DFT results

PbSiCS (space group R3m, #160), two-dimensional structure, 1-layer-thick film by HSEsol => theoretical smallest direct gap 1.159 eV
ZnTe (space group F-43m), (110) surface, 13.1 Å film by HSE06@PBE => theoretical smallest direct gap 2.328 eV; vs experiment: bulk ZnTe (cubic, F-43m): band gap = 2.26 eV (300 K)
Zn2SSe (space group R3m), (11-20) surface, 3.9 Å film by HSE06@PBE => theoretical smallest direct gap 3.699 eV
Cd6Te5Se (space group P31m), (10-10) surface, 13.9 Å film by SCAN => theoretical smallest direct gap 1.485 eV
Ga3PAs2 (space group Imm2, #44), (010) surface, slab thickness = 11.8 Å by SCAN => theoretical smallest direct gap 1.619 eV
Rb2PtC2 (space group P-3m1, #164) by PBE => theoretical smallest direct gap 1.122 eV
In2GaAs3 (space group I-4m2, #119), (100) surface, slab thickness = 6.2 Å by rev-vdW-DF2 => theoretical smallest direct gap 0.668 eV
ordered Hg0.25Zn0.75S (space group Cm, #8), (010) surface, slab thickness = 5.9 Å by HSE06@PBE => theoretical smallest direct gap 3.089 eV
CuPt-ordered In0.5Al0.5P, (11-20) surface, slab thickness = 6.1 Å by PBEsol => theoretical smallest direct gap 0.614 eV; vs experiment: In0.5Al0.5P (zincblende random alloy, F-43m): smallest direct gap = 2.6 eV (film, low-temperature optical absorption)
ordered In0.2Ga0.8P (space group Cm, #8) by HSE06@PBE => theoretical smallest direct gap 2.263 eV
GeAs2-type silicon diphosphide, two-dimensional structure, 1-layer-thick film by HSE06@PBE => theoretical smallest direct gap 2.258 eV; vs experiment: bulk SiP2 (Pbam): optical gap = 1.89 eV (300 K, optical absorption)
MoSSe (space group P-3m1, #164), two-dimensional structure, 4L by PBE+D3(BJ) => theoretical smallest direct gap 1.620 eV
YAlO3 (space group R-3c), (11-20) surface, 10.5 Å film by PBE0@PBE => theoretical smallest direct gap 6.538 eV
2H-stannic sulfide, two-dimensional structure, 4L by PBE+D3(BJ) => theoretical smallest direct gap 1.707 eV; vs experiment: bulk SnS2 (CdI2 type, P-3m1): smallest direct gap = 2.88 eV (single crystal, forbidden direct transitions, optical absorption)
In4Ga2TeSe5 (space group Cm, #8), two-dimensional structure, 2L by HSE06@PBE => theoretical smallest direct gap 1.610 eV
ScAlN2 (space group P4/mmm) by HSE06 => theoretical smallest direct gap 1.821 eV